compound	space group	case	method	calculated band gap [eV]	experiment
Li2TeCl6	P-31c	-	vdW-DF3-opt1	2.88	-
La5Si4	C2/m, no. 12	-	r2SCAN+SOC	0.00	-
Al3Rh2Fe	P4/mmm, no. 123	-	optB86b-vdW	0.00	-
Al6PdCo5	Cmmm, no. 65	uniaxial [010] strain of +0.5%	r2SCAN	0.00	-
CsHgGaF6	P312	-	LDA	3.03	-
GdOH	R-3m	on the lattice of AcOH	HSE06	3.92	-
LiRhS2	R-3m	-	HSE06	1.98	-
MnCa2O3	Immm, no. 71	uniaxial [010] strain of +2.4%	OFR2	1.88	-
Cs2MnF2Cl4	I4/mmm	-	PBEsol	1.25	-
Re3TaSe6Te2	P-6m2, no. 187	-	r2SCAN+D3(BJ)	0.00	-
Al5NiCo2	I4mm, no. 107	-	HSE06	0.00	-
CTe2 (carbon ditelluride)	Pbcn, no. 60	-	BEEF-vdW	1.39	-
Hg2SiTe4	I-42m	-	DD-RSH-CAM	1.39	-
Mn5Ge2	C2/c, no. 15	-	r2SCAN	0.00	-
Pt7Rh2	Fmmm, no. 69	-	OFR2	0.00	-
Ti2PSb	P6_3/mmc, no. 194	-	PBEsol	0.00	-
TaLi2O3	C2/c, no. 15	-	HSE06	0.00	-
Ag2MgF12	P-4m2, no. 115	-	HSE06@PBE	2.65	-
Ni3PdPtFe5	Amm2, no. 38	-	HSE12s	0.00	-
In4AuIrCaSr	P1, no. 1	+2% biaxial strain parallel to (001)	PBEsol	0.00	-
MgNaSb	P4/nmm, no. 129	uniaxial [110] strain of -1%	HSE06@PBE	1.55	-
Ir6ZrHfB	F-43m, no. 216	+1.5% biaxial strain parallel to (001)	BEEF-vdW	0.00	-
Sc6Se5	C2/m	-	HSE12s+SOC	0.00	-
C6H10S6	C2, no. 5	at 6 gigapascals	HSE06+D3(BJ)	2.42	-
AuAgLa6O12	C2/m, no. 12	-3% biaxial strain parallel to (001)	HSE06	2.72	-
AlMgB4	P6/mmm, no. 191	-	mBEEF	0.00	AlMgB4 (phase not stated): band gap 0 eV (a metal, no gap)
FeSb2O6	P4_2/mnm, no. 136	-	PBEsol	0.00	-
copper(II) aluminate spinel	-	+1% uniaxial deformation along [111], cell otherwise fixed	PBEsol	0.00	-
beta-indium(II) selenide	P6_3/mmc, no. 194	+3.6% shear deformation between [1-100] and [11-20]	GLLB-SC	1.16	InSe (P63/mmc): band gap 1.34 eV (as the energy of the lowest free exciton, at 17 K, by optical absorption, on a single crystal)
wurtzite CdO	P63mc	started as wurtzite	PBEsol	0.00	CdO (Fm-3m): optical gap 2.1 eV (mostly optical data, may exceed electronic gap)
α-CdUO4	-	+1.5% biaxial strain parallel to (0001)	PBEsol	1.97	-
AlPSiS	P3m1	-	LDA	0.63	-